At the PBEsol level, MgCaGe$_{2}$P$_{4}$ (space group I$\bar{4}$) (remark: doubtful) shows a mean electronic dielectric constant ε$_{∞}$ of 11.15 and a static refractive index n(0) averaged over directions of 3.339.
According to HSE06, Ca$_{2}$GeAl (space group Cmcm) has an atomic volume of 24.1 Å³ per atom.
In the lab, Fe2B (I4/mcm) shows a volume of 9.24 Å³/atom (diffraction). According to PBEsol, tetragonal Fe$_{2}$B (space group I4/mcm) has an atomic volume of 8.6 Å³ per atom.
According to optB86b-vdW, BaIrSiO$_{6}$ (space group P312) has an electronic density of states near the Fermi level (within about 0.2 eV) of 0.648 states/eV per atom, a spin polarisation of the electronic states near the Fermi level of 28.37 % and a maximum spin magnetic moment on a single atom of 0.770 μB.
According to PBEsol, LiRhTe2 (space group P-3m1) has a second-order elastic constant C$_{13}$ of 35.14 GPa, a second-order elastic constant C$_{33}$ of 49.71 GPa, a second-order elastic constant C$_{44}$ of 35.93 GPa, an isotropic Poisson ratio (VRH) of 0.248, a longitudinal acoustic velocity (polycrystalline average) of 3.698 km/s and a v$_{t}$ (polycrystal) of 2.142 km/s.
According to r²SCAN, Rb$_{2}$HfCl$_{2}$I$_{4}$ (space group C2/m) (-1% uniaxial strain along [100]) (remark: without LO-TO splitting) has a highest-frequency Γ mode without LO–TO splitting of 293 cm^-1.
At the PBEsol+D3(BJ) level, the cesium strontium fluoride Cs$_{2}$SrF$_{4}$ (space group I4/mmm) shows a lowest zone-center optical phonon frequency (negative if imaginary) of -43.63 cm^-1.
At the r²SCAN level, rhombohedral Mg₅SSeTe₃ (space group No. 160) (+1.6% strain applied along the [0001] axis) shows an ε$_{s}$ of 7.3.
According to HISS, AlAg$_{2}$ intermetallic (space group I4/mmm) has a lowest zone-center optical phonon frequency (negative if imaginary) of 123.7 cm^-1.
According to PBEsol, SrGa$_{2}$ intermetallic (space group P6/mmm) has a formation energy from the elements of -0.52 eV/atom.
In the lab, AlAs (F-43m) shows a band gap of 2.17 eV (indirect, approximate). At the WC level, zinc-blende AlAs (space group F-43m) shows a computed bandgap of 1.34 eV.
According to PBEsol, MgRuAl intermetallic (space group Pmmm) has a lattice parameter a of 2.895 angstrom, a lattice parameter b of 4.051 angstrom, a lattice parameter c of 4.621 angstrom, a ρ of 4.668 g/cm^3, an average nearest-neighbour interatomic distance of 2.569 angstrom and an avg. distance from Ru to its 10 NNs of 2.665 angstrom.
According to r²SCAN, ilmenite-type ZnGeO$_{3}$ (-2.4% biaxial strain in the (0001) plane) has an ε$_{s}$ of 12.8.
At the r²SCAN level, the yttrium nitride Y$_{4}$N$_{3}$ (space group Pm$\bar{3}$m) shows a lattice parameter a of 4.900 angstrom, a ρ of 5.614 g/cm^3 and an average nearest-neighbour interatomic distance of 2.450 angstrom.
According to PET-OMAD-S (machine-learned potential), In3NP2 (space group Imm2) has an atomic volume of 21.6 Å³ per atom.
According to PBEsol, chalcopyrite MgGeP$_{2}$ (+2.25% shear strain between [100] and [001]) has an E$_{strain}$ of 1.547 meV per atom and a shear stress σ$_{s}$ of 1.005 GPa.
According to PET-OMat-S (machine-learned potential), Mg2Bi3As (space group C2) has an atomic volume of 31.8 Å³ per atom.
According to PBEsol, HfNiPb (space group F-43m) has a G$_{H}$ of 72.35 GPa, a Young's modulus (Voigt–Reuss–Hill average) of 183.1 GPa, a second-order elastic constant C$_{11}$ of 239.2 GPa, a second-order elastic constant C$_{12}$ of 75.20 GPa and a second-order elastic constant C$_{44}$ of 66.55 GPa.
At the WC level, LiSeSbS (space group Pm) (remark: doubtful: it includes the strain energy of another functional's geometry) shows a formation energy from the elements of -0.67 eV/atom.
According to HSE06, the calcium hafnium nitride CaHfN$_{2}$ (space group I$\bar{4}$2d) (remark: doubtful: it includes the strain energy of another functional's geometry) has a formation energy from the elements of -1.43 eV/atom.
According to PET-OMAD-S+D3(BJ) (machine-learned potential), Hf$_{2}$ZrTiS$_{4}$Se$_{4}$ (space group P1) (remark: doubtful: the cell and its end members may not have kept one structure) has an excess enthalpy over a mechanical mixture of Cm HfZrS$_{2}$Se$_{2}$ and Cm HfTiS$_{2}$Se$_{2}$ of 5.065 meV per atom.
At the HSE06 level, ordered Cs$_{1.5}$Li$_{1.5}$Sb (space group R$\bar{3}$m) shows a formation energy from the elements of -0.56 eV/atom.
At the r²SCAN level, the tantalum selenide Ta$_{2}$Se$_{3}$ (space group P2$_{1}$/m) shows a lowest zone-center optical phonon frequency (negative if imaginary) of 70.01 cm^-1.
According to PBEsol, Ta$_{2}$V$_{5}$ intermetallic (space group I4/mmm) has an atomic volume of 14.4 Å³ per atom.